Calculated properties

Calculations on tetragonal HfZrO4 (HZO) (P-4m2) with MACE-MPA-0+D3(BJ) (machine-learned potential) yield a volume of 11.3 Å³/atom.
With PET-OMat-S (machine-learned potential), we obtain for La3FeAl2O9 (P4/mmm) (-3.6% biaxial strain in the (001) plane) a volume of 10.7 Å³/atom.
With PBEsol, we obtain for ThAsTe (P4/nmm) a volume of 26.5 Å³/atom.
Calculations on Zn2PH (P-6m2) (at 6 GPa) with CHGNet 0.3.0 (machine-learned potential) yield a volume of 15.1 Å³/atom.
Calculations on rhombohedral GeBiSbSe4 (R3m) with LDA yield a volume of 25.0 Å³/atom.
With r2SCAN, we obtain for ZrWMo4N6 (P3m1) a volume of 10.4 Å³/atom.
With PBEsol, we obtain for monoclinic RuPtGeSi (Pm) a volume of 14.6 Å³/atom.
With PBEsol, we obtain for orthorhombic W3Ta (Cmmm) a volume of 16.1 Å³/atom.
Calculations on tetragonal TiHfSr2O6 (I4/m) (+2% biaxial strain in the (110) plane) with MACE-MPA-0 (machine-learned potential) yield a volume of 13.4 Å³/atom.
With MACE-MPA-0 (machine-learned potential), we obtain for HfZrTi2S8 (Pm) a volume of 19.3 Å³/atom.
With EAM (force field), we obtain for tetragonal CuFe (P4/mmm) (remark: doubtful: it relaxed to a cell whose proportions differ from the given one's by over 8%) a volume of 11.9 Å³/atom.
With PET-OMAD-S (machine-learned potential), we obtain for rhombohedral WZr4C5 (R-3m) (+2% biaxial strain in the (0001) plane) a volume of 12.4 Å³/atom.
Calculations on fcc copper (at 3 GPa) with ADP (force field) yield a volume of 11.6 Å³/atom. In the lab, Cu (Fm-3m) at ambient pressure shows a volume of 11.49 Å³/atom (180 K, diffraction).
Calculations on Na3InF6 (Fm-3m) with r2SCAN yield a volume of 14.8 Å³/atom.
Calculations on SnMgO2 (P4mm) (at 6 GPa) with r²SCAN+D3(BJ) yield a volume of 14.6 Å³/atom.
With r²SCAN+rVV10, we obtain for trigonal SiSn (P-3m1) a volume of 26.7 Å³/atom.
With rev-vdW-DF2, we obtain for orthorhombic perovskite BTO a volume of 13.3 Å³/atom. In the lab, BaTiO3 (Amm2) shows a volume of 12.87 Å³/atom (diffraction).
With PBE+D3(BJ), we obtain for rhombohedral HgCdSeTe (R3m) a volume of 32.3 Å³/atom.
Calculations on trigonal GeVCSn (P3m1) with PET-OMat-S (machine-learned potential) yield a volume of 18.6 Å³/atom.
With WC, we obtain for orthorhombic GeSi3 (Pmma) a volume of 21.1 Å³/atom.
Calculations on ZrWMo2Se2Te6 (Pm) with r²SCAN+rVV10 yield a volume of 25.7 Å³/atom.
With SevenNet-0 (machine-learned potential), we obtain for RuCo2NiSi8 (Cm) (remark: doubtful: it relaxed to a cell whose proportions differ from the given one's by over 8%) a volume of 13.4 Å³/atom.
Calculations on hexagonal close-packed magnesium metal (-0.8% biaxial strain in the (11-20) plane) with PET-OMAD-S (machine-learned potential) yield a volume of 22.2 Å³/atom. As measured, unstrained Mg (P63/mmc) has a volume of 23.24 Å³/atom (diffraction).
With PBEsol+D3, we obtain for LiZnN (F-43m) a volume of 9.3 Å³/atom. Experiment gives it a volume of 9.67 Å³/atom (diffraction).
With PET-OMAD-S (machine-learned potential), we obtain for B2 LaMg a volume of 30.0 Å³/atom. Measurements on it find a volume of 31.05 Å³/atom (diffraction).
With RPBE, we obtain for monoclinic CoCuSr4N4 (C2/m) a volume of 19.2 Å³/atom.
Calculations on orthorhombic HgZn3Te4 (Amm2) (Ima2 order) with Stillinger-Weber (force field) yield a volume of 29.6 Å³/atom.
Calculations on tetragonal MoWGeSi3 (P4mm) (+3.6% biaxial strain in the (001) plane) with PET-MAD-S 1.6 (machine-learned potential) yield a volume of 14.6 Å³/atom.
Calculations on orthorhombic CsNbO3 (caesium niobate) (Amm2) with MACE-MPA-0+D3(BJ) (machine-learned potential) yield a volume of 18.9 Å³/atom. In the lab, CsNbO3 (P21/c) shows a volume of 18.67 Å³/atom (diffraction).
Calculations on trigonal CoPt2Mn (P3m1) with PBEsol (remark: not the ground state) yield a volume of 13.6 Å³/atom.
With TPSS, we obtain for monoclinic Pb5Si6 (C2/c) (at 6 GPa) a volume of 22.0 Å³/atom.
Calculations on monoclinic Ni5PtCo3Fe3 (Pm) with EAM (force field) yield a volume of 11.3 Å³/atom.